First-principles data

## hexagonal close-packed osmium, (112̄0)-plane biaxial strain: +3%
LDA results
frequency of the lowest Γ-point optical mode (negative values denote imaginary frequencies): 149.8 cm⁻¹

## La₄B₂N₅ (C2/m, no. 12), +1.6% strain along [100], no Poisson relaxation
WC results
calculated band-gap energy: 0.00 eV

## ordered InP₀.₇₅As₀.₂₅ (Amm2, no. 38)
r²SCAN+rVV10 results
calculated direct gap Eg,dir: 0.772 eV

## Cs₅RbBr₆ (P2/m, no. 10), constrained to the Cs₅RbI₆ lattice
PBEsol results
calculated direct gap Eg,dir: 3.538 eV

## SnSi6C7 (R3m), +2.25% shear strain between [0001] and [1-100]
PBE results
average distance from each atom to its closest neighbor: 1.905 Å
minimum distance from Si to its nearest neighbors: 1.849 Å
longest Si bond length in the first coordination shell: 1.941 Å

## Sn₃S₂Se (P3̄m1, no. 164)
PBEsol results
volume: 24.4 Å3/atom

## Ba₂GeTe₃ (P3̄m1, no. 164)
PBEsol results
ρ_calc: 5.594 g cm⁻³
average distance from each atom to its closest neighbor: 3.284 Å
a-axis lattice constant: 4.654 Å
unit-cell parameter c: 23.11 Å
average distance from the Ba site to its 6 nearest neighbors: 3.421 Å

## iron(III) vanadate-II, shear strain of +2.25% between the [010] and [001] directions
PBEsol results
average distance from each atom to its closest neighbor: 1.750 Å
minimum distance from V to its nearest neighbors: 1.676 Å
longest V bond length in the first coordination shell: 1.771 Å

## ordered In₀.₅Ga₁.₅O₃ (Cm, no. 8)
HSE06@PBE results
calculated band-gap energy: 2.87 eV
experimental value: In0.5Ga1.5O3 (alloy): band gap = 4.55 eV (film)

## calomel (dimercury dichloride)
r²SCAN+D3(BJ) results
calculated band-gap energy: 2.67 eV
experimental value: band gap = 3.5 eV

## Pb₃Ti₂SnO₉ (P4/mmm, no. 123), under 3 GPa
CHGNet 0.3.0 (machine-learned potential) results
volume: 12.9 Å3/atom

## MgZn3O4 (Pmm2), -1.6% uniaxial strain along [100]
PBE results
longest Zn bond length in the first coordination shell: 2.003 Å
average transverse strain: 0.549 %

## Al₄HfGeSi₂O₁₄ (Cm, no. 8)
PBEsol results
formation energy per atom: -2.87 eV per atom

## FeNiF₄ (Cmmm, no. 65)
PBE results
volume: 12.0 Å3/atom

## Na₂CoFeF₆ (C2/m, no. 12)
PBE results
frequency of the lowest Γ-point optical mode (negative values denote imaginary frequencies): 75.47 cm⁻¹

## AlNbO₄ (aluminium niobate) (Pnc2, no. 30), (100)-plane biaxial strain: -2.25%
AM05 results
remark: without LO-TO splitting
maximum zone-center phonon frequency (no LO-TO splitting): 906 cm⁻¹

## ordered Cd₀.₅Zn₀.₅S (P3m1, no. 156)
HSE06+D3(BJ) results
calculated direct gap Eg,dir: 2.577 eV

## Pt8GeSi7 (Pm)
vdW-DF-cx results
remark: doubtful: it includes the strain energy of another functional's geometry
formation energy per atom: -0.62 eV per atom

## ZrSi₅N₈ (I4̄, no. 82)
PBEsol results
remark: doubtful
harmonic mean of the directional hole effective masses: 1.602 m_0

## ordered Ga₁.₅Al₀.₅O₃ (Cm, no. 8)
HSE06@PBE results
calculated band-gap energy: 4.16 eV
experimental value: Ga1.5Al0.5O3 (alloy, monoclinic beta, C2/m): band gap = 5.15 eV (film, XPS energy loss onset)

## 6H-ZnSe (P63mc), +3% uniaxial strain along [1-100]
PBEsol results
a-axis lattice constant: 4.058 Å
unit-cell parameter c: 19.41 Å
ρ_calc: 5.306 g cm⁻³
average distance from each atom to its closest neighbor: 2.441 Å
minimum distance from Se to its nearest neighbors: 2.439 Å
longest Se bond length in the first coordination shell: 2.464 Å
experimental value: unstrained ZnSe (cubic, F-43m): density = 5.266 g/cm³ (300 K)

## Ba₂ZrPbO₆ (I4/m, no. 87), (001)-plane biaxial strain: +0.8%
PBEsol results
static εr: 34.9

## Na₃Bi₂PS₆ (P3̄m1, no. 164)
MACE-MPA-0 (machine-learned potential) results
bulk modulus B0: 41 GPa

## W₄Ag (Fmmm, no. 69), (001)-plane biaxial strain: -1.2%
MACE-MPA-0 (machine-learned potential) results
strain energy: 6.549 meV/atom
direction-averaged in-plane stress σip (positive for tension): -5.482 GPa

## ordered Ge₁.₅Si₁.₅N₄ (R3̄m, no. 166), +2.4% [0001] uniaxial strain
PBE+D3(BJ) results
calculated direct gap Eg,dir: 2.326 eV

## Al₆PAs₂Sb₃ (P3m1, no. 156)
PBEsol results
elastic constant C13: 34.03 GPa
elastic constant C33: 125.0 GPa
elastic constant C44: 29.10 GPa
Poisson's ratio νH in the Hill approximation: 0.272
estimated Vickers hardness (empirical correlation): 5.079 GPa
polycrystalline longitudinal sound velocity: 5.287 km/s

## LaLuAl₂O₆ (R32, no. 155), (0001)-plane biaxial strain: +2.4%
r²SCAN results
perpendicular strain ε⊥ along the (0001) normal: -1.083 %

## In2SeS (P-3m1)
PBE+D3(BJ) results
a-axis lattice constant: 3.956 Å
unit-cell parameter c: 16.46 Å
ρ_calc: 5.072 g cm⁻³
average distance from each atom to its closest neighbor: 2.598 Å
minimum distance from Se to its nearest neighbors: 2.644 Å
longest Se bond length in the first coordination shell: 2.644 Å

## ordered Sn₀.₅Si₂Ge₁.₅C (Cm, no. 8), (001)-plane biaxial strain: -1%
MACE-MPA-0 (machine-learned potential) results
strain energy: 1.356 meV/atom
direction-averaged in-plane stress σip (positive for tension): -1.241 GPa

## B11 TiAg (P4/nmm), -0.8% biaxial strain in the (110) plane
r²SCAN results
perpendicular strain ε⊥ along the (110) normal: 1.012 %

## A-lanthanum(III) oxide, (0001)-plane biaxial strain: -1.6%
GW (G₀W₀@PBE) results
calculated band-gap energy: 5.79 eV
experimental value: unstrained La2O3 (P-3m1): band gap = 5.4 eV (single crystal, optical absorption edge)

## ordered Ti₁.₅Hf₁.₅N₄ (Imm2, no. 44)
PET-OMAD-S (machine-learned potential) results
frequency of the lowest Γ-point optical mode (negative values denote imaginary frequencies): -123.3 cm⁻¹